Computed values

[DFT (PBEsol)] ZrGeO4 (space group R-3m), same cell size and shape as ZrHfO4: mean distance to the nearest neighbour = 2.148 Å, mean distance from the Ge site to its 8 nearest neighbours = 2.152 Å
[DFT (PBE)] W2S3Se (space group P3m1), uniaxial [11-20] strain of +2% (remark: doubtful): electron effective mass = 0.53 electron masses
[hybrid DFT (HSE06)] Mn2STe (space group Pm): magnetic moment = 0.00 μB per atom
[DFT (PBEsol)] CrMoCSi (space group R3m): lowest optical phonon at the zone centre (negative if imaginary) = 127.7 cm⁻¹
[DFT (PBEsol)] In4BAs2Sb3 (space group Cm): volume = 28.2 Å³ per atom
[PET-MAD-S 1.6 (machine-learned potential)] GeIn2Te4 (space group R-3m): formation energy = -0.10 eV per atom
[DFT (PBEsol)] LiNaAsPN4 (space group I-4), uniaxial [001] strain of -0.75%: electron effective mass = 0.52 electron masses
[DFT (PBEsol)] Cs2CdZnO3 (cesium cadmium zinc oxide) (space group Pc): formation energy = -1.20 eV per atom
[MS2] GaIn3Se3S, nanosheet, both in-plane lattice constants changed by -0.75%: theoretical smallest direct gap = 1.979 eV
[rev-vdW-DF2] PbTiTe3 (lead titanium telluride) (space group R3m): theoretical band gap = 0.00 eV
[DFT (PBEsol)] TaNb2C3 (tantalum niobium carbide) (space group P-6m2), +1.2% (0001) biaxial strain: volume = 13.2 Å³ per atom
[GFN1-xTB (tight binding)] B6N5P (space group P-6m2), at p = 4 GPa (remark: doubtful: it relaxed to a cell whose proportions differ from the given one's by over 8%): volume = 9.3 Å³ per atom
[PET-OMat-S (machine-learned potential)] Co-Sn compound CoSn2 (space group I4/mcm), -1.5% (001) biaxial strain: energy relative to the unstrained cell = 5.505 meV/atom, mean in-plane stress, positive in tension = -3.268 GPa
[MACE-MPA-0 (machine-learned potential)] Ba2CsAsCl2 (space group P-6m2), uniaxial [11-20] strain of +0.75% (remark: without LO-TO splitting): highest zone-center phonon = 153 cm⁻¹
[DFT (PBE)] TiSSe, sheet: density of states within about 0.2 eV of the Fermi level = 0.237 states/eV per atom
[PET-OMAD-S+D3(BJ) (machine-learned potential)] AlIn3N4 (aluminum indium nitride) (space group Cm), -0.75% (010) biaxial strain: volume = 13.8 Å³ per atom
[MACE-MPA-0 (machine-learned potential)] Bi2O2Se (space group I4/mmm), +0.8% (001) biaxial strain: volume = 19.2 Å³ per atom; vs experiment: unstrained Bi2O2Se (I4/mmm): volume 18.49 Å³/atom (diffraction)
[DFT (PBE)] TaIr3 (space group Pm-3m), on the lattice of FeIr3: density of states within about 0.2 eV of the Fermi level = 0.326 states/eV per atom, mean Fermi velocity = 6.613 10⁵ m/s, shear modulus (Hill average) = 267.3 GPa, Young's modulus (Hill average) = 671.6 GPa, elastic constant C11 = 716.6 GPa, elastic constant C12 = 330.3 GPa
[DFT (PBE)] Y2ZrO5 (yttrium zirconium oxide) (space group Cmcm): electron effective mass = 0.54 electron masses
[MACE-MPA-0 (machine-learned potential)] Cu-Pt-Ni-Al compound Cu4PtNi2Al (space group R-3m), at p = 3 GPa: volume = 12.2 Å³ per atom
[DFT (PBEsol)] Ti2N2O (space group Cmc21): lowest optical phonon at the zone centre (negative if imaginary) = 105.2 cm⁻¹, mean electronic relative permittivity = 6.027
[DFT (PBEsol)] Pt-Cu-Al compound PtCuAl (space group F-43m): density of states within about 0.2 eV of the Fermi level = 0.407 states/eV per atom, mean Fermi velocity = 8.935 10⁵ m/s
[DFT (PBE)] Al3YB2N6 (space group P3m1): electron effective mass = 1.57 electron masses
[EAM (force field)] Co-Ni-Cu compound Co2Ni2Cu (space group R-3m), -1.5% (0001) biaxial strain: volume = 10.9 Å³ per atom